First-principles data

crystal & symmetry & functional & result & experiment \\
\hline
CeCs2Pd3S6 & No. 69 & r²SCAN+rVV10 & calculated min. direct gap 0.95 eV & - \\
CeBr$_{4}$ & C2/m, monoclinic & hybrid DFT (HSE06) & calculated min. direct gap 2.05 eV; bandgap calculated with spin–orbit coupling (SOC) 1.88 eV; calculated minimum direct band gap with spin-orbit coupling 1.90 eV & - \\
C$_{7}$H$_{6}$S$_{4}$ & P2$_{1}$/c, monoclinic & hybrid DFT (HSE06) & calculated min. direct gap 2.65 eV; bandgap calculated with spin–orbit coupling (SOC) 2.59 eV & - \\
AcBS3 & Pna21 & hybrid DFT (HSE06) & calculated min. direct gap 3.78 eV; bandgap calculated with spin–orbit coupling (SOC) 3.72 eV; calculated minimum direct band gap with spin-orbit coupling 3.76 eV & - \\
AgRuCl$_{6}$ & R$\bar{3}$, rhombohedral & hybrid DFT (HSE06) & calculated min. direct gap 1.04 eV & - \\
AgBiCr$_{4}$O$_{14}$ & I4, tetragonal & GW (G0W0 from r²SCAN) & calculated min. direct gap 3.38 eV; Z$_{VBM}$ 0.68; quasiparticle weight at the conduction band minimum 0.71; bandgap calculated with spin–orbit coupling (SOC) 3.21 eV; calculated minimum direct band gap with spin-orbit coupling 3.21 eV & - \\
MgFe$_{2}$Cr$_{3}$O$_{8}$ & Cm, monoclinic & hybrid DFT (HSE06) & calculated min. direct gap 2.07 eV & - \\
TlFePuO$_{6}$ & C2/c, monoclinic & r²SCAN+U & calculated min. direct gap 1.40 eV; bandgap calculated with spin–orbit coupling (SOC) 1.25 eV & - \\
CoF3 & P4/mbm & hybrid DFT (HSE06) & calculated min. direct gap 4.18 eV & - \\
Cs$_{3}$RbV$_{2}$O$_{7}$ & C2/m, monoclinic & hybrid DFT (HSE06) & calculated min. direct gap 5.19 eV; bandgap calculated with spin–orbit coupling (SOC) 5.08 eV & - \\
Y2CS & P63/mmc & hybrid DFT (HSE06) & calculated min. direct gap 0.98 eV; bandgap calculated with spin–orbit coupling (SOC) 0.65 eV & - \\
ZrS2 & P63/mmc & hybrid DFT (HSE06) & calculated min. direct gap 2.28 eV; bandgap calculated with spin–orbit coupling (SOC) 1.65 eV & ZrS2 (1T octahedral layered, P-3m1): band gap 1.68 eV \\
C$_{12}$H$_{10}$CdCl$_{2}$N$_{2}$O$_{6}$ & P2$_{1}$/c, monoclinic & hybrid DFT (HSE06) & calculated min. direct gap 4.79 eV; bandgap calculated with spin–orbit coupling (SOC) 4.59 eV & - \\
CaLaAsS & R3m, rhombohedral & hybrid DFT (HSE06) & calculated min. direct gap 1.63 eV; bandgap calculated with spin–orbit coupling (SOC) 1.10 eV & - \\
Na$_{2}$Ca$_{2}$IrO$_{6}$ & C2/m, monoclinic & hybrid DFT (HSE06) & calculated min. direct gap 2.41 eV & - \\
RaBrF & P4/nmm, tetragonal & r²SCAN+rVV10 & calculated min. direct gap 5.55 eV; bandgap calculated with spin–orbit coupling (SOC) 5.34 eV & - \\
LaMoO$_{4}$F & C2/m, monoclinic & hybrid DFT (HSE06) & calculated min. direct gap 5.41 eV; bandgap calculated with spin–orbit coupling (SOC) 5.32 eV & - \\
Cs$_{2}$UO$_{2}$Se$_{2}$ & C2/m, monoclinic & hybrid DFT (HSE06) & calculated min. direct gap 2.36 eV; bandgap calculated with spin–orbit coupling (SOC) 1.98 eV; calculated minimum direct band gap with spin-orbit coupling 2.01 eV & - \\
PbZnCoF$_{6}$ & P$\bar{3}$1c, trigonal & r²SCAN+U & calculated min. direct gap 3.93 eV; bandgap calculated with spin–orbit coupling (SOC) 3.66 eV & - \\
KHgPuS$_{3}$ & Cmcm, orthorhombic & hybrid DFT (HSE06) & calculated min. direct gap 1.92 eV & - \\
CsSbCl4 & C2/m & hybrid DFT (HSE06) & calculated min. direct gap 4.64 eV; bandgap calculated with spin–orbit coupling (SOC) 4.24 eV; calculated minimum direct band gap with spin-orbit coupling 4.49 eV & - \\
Sr$_{2}$CaBr$_{6}$ & P4$_{2}$/mnm, tetragonal & hybrid DFT (HSE06) & calculated min. direct gap 5.69 eV; bandgap calculated with spin–orbit coupling (SOC) 5.67 eV & - \\
Cu$_{6}$Se$_{2}$S & C2/m, monoclinic & hybrid DFT (HSE06) & calculated min. direct gap 0.65 eV; bandgap calculated with spin–orbit coupling (SOC) 0.48 eV; calculated minimum direct band gap with spin-orbit coupling 0.66 eV & - \\
Pb2Zn3(PO4)2(TeO3)2 & P21/c & DFT (r2SCAN) & calculated min. direct gap 3.55 eV; bandgap calculated with spin–orbit coupling (SOC) 3.24 eV & - \\